Simulation summary

[LDA] Al₃B₃N₅Sb in #8: enthalpy of formation = -0.72 eV per atom
[GGA-PBEsol] TaNbN in #8, +0.75% isotropic strain within the (001) plane: volume per atom = 13.3 Å³/atom
[r²SCAN] Fe10CoPd in P-1: density of states N(E) averaged over approximately E_F ± 0.4 eV = 0.484 states/eV per atom, degree of spin polarisation around E_F = -49.32 %, maximum local spin moment = 2.934 μ_B
[HSE06] Zn₃PbHg₂S₆ in #1: calculated minimum direct band gap = 2.124 eV, VRH shear modulus G = 16.40 GPa, Young's modulus (Voigt–Reuss–Hill average) = 45.08 GPa, Poisson's ratio (Voigt–Reuss–Hill average) = 0.374, longitudinal acoustic velocity (polycrystalline average) = 3.764 km s⁻¹, transverse elastic wave velocity in the polycrystal = 1.688 km s⁻¹
[HSE06] TlSnSbBr₆ in #149, -1.2% isotropic strain within the (0001) plane: strain component in the direction normal to (0001) = 2.056 %
[HISS] HfFe2Al in Fm-3m, +2% uniaxial strain along [110]: density of states N(E) averaged over approximately E_F ± 0.2 eV = 0.370 states/eV per atom, degree of spin polarisation around E_F = -98.89 %, maximum local spin moment = 0.689 μ_B
[WC] Fe5Al3 in Cmmm, +1.5% uniaxial strain along [001]: magnetic moment per atom = 0.41 μ_B/atom
[GGA-PBEsol] Ba₃V₂O₈ in #166, uniaxial strain ε = -1% along [11̄00]: volume per atom = 15.4 Å³/atom; vs measured: unstrained Ba3V2O8 (R-3m): volume = 15.79 Å³/atom (diffraction)
[AM05] Pd₂Au₈InSn in #2, -2.25% isotropic strain within the (001) plane: density of states N(E) averaged over approximately E_F ± 0.4 eV = 0.323 states/eV per atom
[GGA-PBEsol] La4NbZrO10 in Amm2: volume per atom = 17.0 Å³/atom
[PET-OMat-S (machine-learned potential)] YFe₂C₂ in #139: elastic stiffness coefficient c44 = 56.19 GPa, Poisson's ratio (Voigt–Reuss–Hill average) = 0.279, longitudinal acoustic velocity (polycrystalline average) = 6.342 km s⁻¹, transverse elastic wave velocity in the polycrystal = 3.509 km s⁻¹, θ_D^el = 518.2 K
[SCAN] Si₂Te₃ in #162: density of states N(E) averaged over approximately E_F ± 0.2 eV = 0.352 states/eV per atom
[WC] BaCd₂ in #74: calculated bandgap = 0.00 eV
[PBEsol+D3] InAlPBi in #156: VRH shear modulus G = 23.79 GPa, Young's modulus (Voigt–Reuss–Hill average) = 62.26 GPa, elastic stiffness coefficient c11 = 88.34 GPa, elastic stiffness coefficient c12 = 41.91 GPa, elastic stiffness coefficient c13 = 28.07 GPa, elastic stiffness coefficient c33 = 116.0 GPa
[MACE-MPA-0 (machine-learned potential)] BeAg₂SnSe₄ in #82: volume per atom = 25.0 Å³/atom
[r²SCAN+rVV10] simple cubic Si: volume per atom = 16.1 Å³/atom; vs measured: Si (Fd-3m): volume = 20.02 Å³/atom (298 K, diffraction)